When monoclinic SnGe₆S₂Se₅ in C2/m, no. 12 is calculated with DFT-r2SCAN, the computed bandgap energy is 0.00 eV.
We ran MACE-MPA-0 (machine-learned potential) on tetragonal AlAgGeO₄ in I4̄, no. 82 and found that its formation enthalpy is -1.90 eV/atom.
We ran DFT-r2SCAN on tetragonal Mg₂SiO₄ in I4/mmm, no. 139 and found that its average volume per atom is 9.1 Å3/atom. In experiments on Mg2SiO4 (Pnma), the volume is 10.34 Å³/atom (diffraction).
We ran DFT (LDA) on trigonal Ga₂TeS in P3̄m1, no. 164 (P3̄m1-ordered, unlike-pair fraction 17%) and found that its total energy with respect to the P3̄m1 configuration with 0% unlike-atom pairs is 0.180 meV atom⁻¹.
When orthorhombic Al₂Se₃ in Pna2₁, no. 33 (+1.6% [100] uniaxial strain, lateral dimensions fixed) is calculated with PET-OMAD-S+D3(BJ) (machine-learned potential), the strain energy is 1.990 meV atom⁻¹ and the uniaxial stress (tension positive) is 1.876 GPa.
We ran rev-vdW-DF2 on trigonal Al₂Zn₂S₂Se₃ in P3̄m1, no. 164 and found that its formation enthalpy is -0.80 eV/atom.
When monoclinic Cd₂MgCaBa₂N₂As₂ in Cm, no. 8 is calculated with DFT-r2SCAN, the formation enthalpy is -0.73 eV/atom.
When tetragonal VHfSi in P4/nmm, no. 129 is calculated with SevenNet-0 (machine-learned potential), the compression modulus is 163 GPa.
We ran r2SCAN+rVV10 on Fe2Ga2S5 in P63/mmc and found that its formation enthalpy is -0.60 eV/atom.
We ran TM on inverse Heusler GaFeTi₂ (under uniaxial strain of +1.2% in the [111] direction) and found that its DOS near EF (about ±0.2 eV) is 1.676 states/eV per atom, its mean carrier speed at the Fermi energy is 1.471 10⁵ m/s, its strain energy is 1.068 meV atom⁻¹ and its uniaxial stress (tension positive) is 2.307 GPa.
When In2B3N3P2 in I-4m2 is calculated with MS-B86bl (remark: doubtful), the refractive index at 589 nm is 1.711 and the optical extinction coefficient at a wavelength of 589 nm is 3.136.
When Co7Sn in Fm-3m (+0.8% uniaxial strain along [110]) is calculated with LAK, the computed bandgap energy is 0.00 eV.
We ran RPA@r2SCAN on AlTaNi2 in P4/mmm and found that its formation enthalpy is -0.39 eV/atom.
When rhombohedral Cu₂Fr₂Br₃Cl₃ in R3̄m, no. 166 is calculated with DFT-PBEsol, the DOS near EF (about ±0.2 eV) is 0.339 states/eV per atom.
When Al3Ga3S6TeSe2 in Cm (+3% biaxial strain in the (001) plane, other dimensions held) is calculated with TASK, the orientationally averaged effective hole mass (harmonic average) is 0.918 m₀.
When triclinic Hg₄Cd₂Se₃S₃ in P1, no. 1 (under biaxial strain of +2% in the (010) plane) is calculated with Stillinger-Weber (force field), the average volume per atom is 27.1 Å3/atom.